PBEsol gives tetragonal GePt2SiTi2 (P-4m2, no. 115) (remark: doubtful) a mean electronic relative permittivity of 18.52 and a long-wavelength refractive index (mean over directions) of 4.304.

PBEsol gives cubic CaMg7Se8 (F-43m, no. 216) an electron effective mass of 0.19 electron masses.

r2SCAN gives Rb4PbP2 (R-3m) a density of 3.332 g/cm³, a mean distance to the nearest neighbour of 3.170 Å, a lattice constant a of 5.957 Å, a lattice constant c of 29.72 Å and a mean distance from the Pb site to its 2 nearest neighbours of 2.680 Å.

HSE06 gives orthorhombic tellurium dioxide (Fdd2, no. 43) (at a pressure of 10 GPa) a lattice constant a of 7.571 Å, a lattice constant c of 4.140 Å, a density of 6.619 g/cm³, a mean distance to the nearest neighbour of 1.879 Å, a shortest distance from O to its first shell of neighbours of 1.879 Å and a longest distance from O to its first shell of neighbours of 2.083 Å. Experimentally, TeO2 (tetragonal 422, P41212) at ambient pressure has a density of 5990 kg/m³, or 5.99 g/cm³.

LAK predicts that hexagonal Ba2GeSiZn2 (P-6m2, no. 187) (remark: doubtful: it includes the strain energy of another functional's geometry) has a formation energy of -0.46 eV per atom.

r2SCAN+rVV10 predicts that triclinic Ge3O4Sn (P1, no. 1) has a density of 5.064 g/cm³, a mean distance to the nearest neighbour of 1.936 Å, a lattice constant a of 4.809 Å, a lattice constant b of 5.115 Å, a lattice constant c of 5.348 Å and a mean distance from Ge to its 3 nearest neighbours of 1.923 Å.

vdW-DF2 predicts that monoclinic Na2O4SbY (P2/m, no. 10) has an electron effective mass of 0.46 electron masses.

SG4 gives In3Al3Sb2As4 (P3m1) (remark: doubtful: the gap is so narrow that the bands may be crossed or inverted) a calculated band gap of 0.13 eV.

r2SCAN+rVV10 predicts that trigonal Al3CoCuNi (P3m1, no. 156) has a formation energy of -0.46 eV per atom.

rVV10+U+SOC gives tetragonal CeO4Sn (P4/mmm, no. 123) (ε_biax = -3% in the (001) plane) an energy relative to the unstrained cell of 30.39 meV/atom and a mean in-plane stress, positive in tension of -13.22 GPa.

LDA predicts that trigonal Re2S7SeTa2 (P3m1, no. 156) has a magnetic moment of 0.00 μB per atom.

r2SCAN gives orthorhombic Ge2N2O (Cmc21, no. 36) (ε = +2% along [010], all other strain components zero) an energy relative to the unstrained cell of 2.818 meV/atom and a uniaxial stress, positive in tension of 3.435 GPa.

PBEsol predicts that rhombohedral CsLaS2 (R3m, no. 160) has a formation energy of -1.89 eV per atom.

PBE0-1/3+SOC predicts that tetragonal CdMg2Se5Zn2 (I-4m2, no. 119) has a calculated band gap of 3.54 eV.

HSE06 predicts that cubic iron monosilicide (Pm-3m, no. 221) (ε_biax = +2% in the (110) plane) (remark: without LO-TO splitting) has a highest zone-center phonon of 352 cm⁻¹. In experiments on unstrained FeSi (cubic, P213), the highest zone-centre phonon is 466 cm⁻¹ (single crystal, 20 K, infrared reflectivity with Kramers-Kronig analysis).

BLYP gives tetragonal MgRb2S4Si (I-42m, no. 121) a formation energy of -1.21 eV per atom.

PBEsol predicts that monoclinic AgAlO5S (C2/c, no. 15) has an electron effective mass of 0.45 electron masses.

vdW-DF-cx predicts that Ta3Au (Cmmm) has a density of states within about 0.2 eV of the Fermi level of 0.761 states/eV per atom and a mean Fermi velocity of 4.090 10⁵ m/s.

r2SCAN predicts that rhombohedral Pb4SSe2Te (R3m, no. 160) (at a pressure of 1.5 GPa) has a lowest optical phonon at the zone centre (negative if imaginary) of 35.09 cm⁻¹.

optB88-vdW gives Ag2AlBS4 (I-4) (-1.5% biaxial strain in the (001) plane) a calculated band gap of 2.12 eV.

PET-MAD-S 1.6 (machine-learned potential) predicts that K2Li4AsSb (Pmm2) has a lowest optical phonon at the zone centre (negative if imaginary) of 76.72 cm⁻¹.

mBEEF gives ScGa2AlN4 (Amm2) a hole mass (harmonic mean over directions) of 1.646 m_e.

r2SCAN+rVV10 predicts that orthorhombic As3In5O2S (Pmm2, no. 25) has a volume of 25.8 Å³ per atom.

HSE06+D3 gives trigonal HfPtS4 (P-3m1, no. 164) (ε_biax = -1% in the (0001) plane) (remark: without LO-TO splitting) a highest zone-center phonon of 353 cm⁻¹.

MACE-MPA-0 (machine-learned potential) predicts that rhombohedral CdHgSTe (R3m, no. 160) (ε_biax = -2.4% in the (10-10) plane) has a lowest optical phonon at the zone centre (negative if imaginary) of 18.25 cm⁻¹.

HSE06 gives hexagonal Ga2PdPtTi2 (P-6m2, no. 187) a formation energy of -0.85 eV per atom.

PET-MAD-S 1.6 (machine-learned potential) gives orthorhombic Ni2OSe (Fmmm, no. 69) a highest zone-centre vibration of the computed cell of 462.2 cm⁻¹.

WC predicts that tetragonal Ag2AuIn (P4/mmm, no. 123) has a density of states within about 0.2 eV of the Fermi level of 0.272 states/eV per atom.

SCAN+rVV10 gives ZrSn2S2Se4 (P3m1) a volume of 25.1 Å³ per atom.

HSE06 predicts that tetragonal AgCuZr4 (P4/mmm, no. 123) has a formation energy of -0.12 eV per atom.

PBEsol predicts that orthorhombic MoPd2Ta (Cmmm, no. 65) (remark: without LO-TO splitting) has a highest zone-center phonon of 228 cm⁻¹.

PET-MAD-S 1.6+D3(BJ) (machine-learned potential) predicts that trigonal C2Na2Pd (P-3m1, no. 164) has a volume of 17.3 Å³ per atom.